Calculated properties

[HSE06@PBE] YSiGeNbS₈ (I4̄m2, tetragonal), (001) in-plane biaxial strain of -1%: calculated smallest direct gap = 1.921 eV
[r2SCAN meta-GGA] C14 Laves phase TiFe₂ (remark: doubtful): density of states within about 0.4 eV of the Fermi level = 0.644 states/eV per atom, spin polarisation near the Fermi level = -14.50 %, largest spin moment on one atom = 2.400 μB [experiment: ordered moment = 1.4 μB (for Fe, the largest, on the 6h site, at 4 K)]
[HSE06@PBE] Ga₇AlP₈ (P3m1, trigonal), (0001) in-plane biaxial strain of -3%: calculated smallest direct gap = 2.766 eV
[SCAN] Cs₄CdPb₃Br₁₂ (Im3̄m, cubic), (001) in-plane biaxial strain of +1.2%: calculated smallest direct gap = 2.728 eV
[DFT (PBE)] Nb8C3N5 (Pmmm), +1.5% biaxial strain in the (001) plane: longest distance from Nb to its first shell of neighbours = 2.280 Å, strain normal to the (001) plane = -1.456 %
[DFT (PBE)] TiWO₅ (Amm2, orthorhombic), (001) biaxial strain, ε∥ = +2.4%, ε⊥ = 0 (remark: doubtful): density of states within about 0.2 eV of the Fermi level = 0.077 states/eV per atom
[r2SCAN meta-GGA] In₂Ga₃Sb₅ (Imm2, orthorhombic), uniaxially strained by -2.4% along [100]: longest distance from Ga to its first shell of neighbours = 2.672 Å, mean transverse strain = 0.595 %
[r2SCAN meta-GGA] HfTiSi₂ (Pmn2₁, orthorhombic) (remark: doubtful: it includes the strain energy of another functional's geometry): formation energy = -0.81 eV per atom
[PET-MAD-S 1.6+D3(BJ) (machine-learned potential)] Ti₄AlN₃ (P6₃/mmc, hexagonal), uniaxially strained by +1.5% along [0001]: energy relative to the unstrained cell = 2.356 meV/atom, uniaxial stress, positive in tension = 4.576 GPa
[GLLB-SC] vacancy-ordered double perovskite Rb₂SnBr₆, (001) biaxial strain, ε∥ = -2.25%, ε⊥ = 0 (remark: doubtful): hole mass (harmonic mean over directions) = 1.163 m_e
[DFT (PBE)] NiPSe₃ (C2/m, monoclinic), at the lattice parameters of NiPS₃: net magnetic moment = 0.00 μB per atom
[PBE0+D3(BJ)-ATM] ScInN₂ (Imma, orthorhombic): calculated band gap = 2.28 eV
[DFT (PBE)] MgPb₄SSe₄ (I4mm, tetragonal): lattice constant a = 4.312 Å, lattice constant c = 30.18 Å, density = 7.107 g/cm³, mean distance to the nearest neighbour = 2.856 Å
[DFT (PBE)] Ga₅AlSb₆ (P3m1, trigonal), under an applied pressure of 1.5 GPa (remark: doubtful: the gap is so narrow that the bands may be crossed or inverted): calculated band gap = 0.07 eV
[revTPSS] Cd3CTe (Pmmm): density of states within about 0.2 eV of the Fermi level = 0.233 states/eV per atom
[optB88-vdW] CdSiN₂ (P3m1, trigonal): formation energy = -0.21 eV per atom
[r2SCAN+rVV10] TaSnSe₄ (P3̄m1, trigonal): density of states within about 0.2 eV of the Fermi level = 0.329 states/eV per atom
[DFT (PBEsol)] LiAlO2 (I41/amd) (remark: without LO-TO splitting): highest zone-center phonon frequency = 633 cm⁻¹
[MACE-MPA-0 (machine-learned potential)] Pt6CuAl (P4/mmm): shear modulus (Hill average) = 75.39 GPa, Young's modulus (Hill average) = 202.8 GPa, elastic constant C11 = 276.6 GPa, elastic constant C12 = 183.2 GPa, elastic constant C13 = 189.1 GPa, elastic constant C33 = 286.2 GPa
[r2SCAN+D3(BJ)] Al₄Se₃S (P3m1, trigonal): volume = 24.1 Å³ per atom
[r2SCAN meta-GGA] Ga7BAs8 (Pm): formation energy = -0.36 eV per atom
[DFT (PBE)] SnSeTe, freestanding sheet, at the lattice parameters of WSeTe (remark: doubtful): density of states within about 0.2 eV of the Fermi level = 0.479 states/eV per atom
[Stillinger-Weber (force field)] sphalerite-type CdSe, under +1.5% shear between [001] and [110]: energy relative to the unstrained cell = 0.697 meV/atom, shear stress = 0.536 GPa
[rev-vdW-DF2] Sn2GeSe6 (P-31m), -1.2% biaxial strain in the (0001) plane: volume = 25.1 Å³ per atom